{"formula": "CdGeP2", "sg": "Pna21", "xc": "r2SCAN+D4", "magnetization M [μB per atom]": 0.00}
{"formula": "GaFeSb2O8", "sg": "Pmmm", "xc": "r2SCAN+U", "computed energy gap [eV]": 2.14}
{"formula": "RhTe8", "sg": "R-3", "xc": "r2SCAN+rVV10", "V/N [Å³/atom]": 31.1}
{"formula": "IO3", "sg": "C2/m", "xc": "HSE", "computed lowest direct bandgap [eV]": 3.37}
{"formula": "PbCr2S4", "sg": "Fd-3m", "xc": "r²SCAN", "computed lowest direct bandgap [eV]": 0.50}
{"formula": "In3Au3GdLa2", "sg": "Amm2", "xc": "r²SCAN", "formation energy [eV per atom]": -0.84}
{"formula": "BiPtLiNa", "sg": "F-43m", "xc": "r²SCAN", "V/N [Å³/atom]": 19.1}
{"formula": "Ac2NiLiO6", "sg": "Fm-3m", "xc": "r²SCAN", "V/N [Å³/atom]": 11.7}
{"formula": "BaN2", "sg": "I4/mmm", "xc": "r²SCAN", "V/N [Å³/atom]": 18.7, "measured": "BaN2 (C2/c): volume = 18.39 Å³/atom (295 K, diffraction)"}
{"formula": "Rb2CuAuSe4", "sg": "P42/mnm", "xc": "r²SCAN", "density ρ [g/cm3]": 5.32, "E_hull (compound itself excluded from the hull) [meV/atom]": 23}
{"formula": "Fe3Ge8Te8", "sg": "Cm", "xc": "r²SCAN", "V/N [Å³/atom]": 25.6}
{"formula": "PdMnRb2F6", "sg": "Fm-3m", "xc": "r²SCAN", "V/N [Å³/atom]": 15.4}
{"formula": "MnBa2SiO6", "sg": "C2/c", "xc": "r2SCAN+U", "remark": "the magnetic order is undecided", "maximum local magnetic moment [Bohr magnetons]": 2.69, "volume magnetization μ_0M [T]": 0.24, "lowest energy among non-FM spin configurations, referenced to FM [meV per magnetic atom]": 0.0}
{"formula": "Y3Cu2Ge2O4", "sg": "I4/mmm", "xc": "r2SCAN+rVV10", "density ρ [g/cm3]": 5.97, "E_hull (compound itself excluded from the hull) [meV/atom]": 229, "E_coh per atom [eV per atom]": 5.94, "electronic DOS g(E_F) [per eV per atom]": 0.15}
{"formula": "Mg2SrP2", "sg": "P-3m1", "xc": "GGA-PBE", "magnetization M [μB per atom]": 0.00}
{"formula": "Na3PSe2S2", "sg": "P21212", "case": "gap: G0W0, wavelength: 365, thickness: 500", "xc": "r2SCAN with independent particles and G0W0's gap, at 365 nm", "refractive index n at 365 nm (below the direct band gap)": 2.21, "birefringence Δn at 365 nm for a photon energy below the direct gap": 0.030}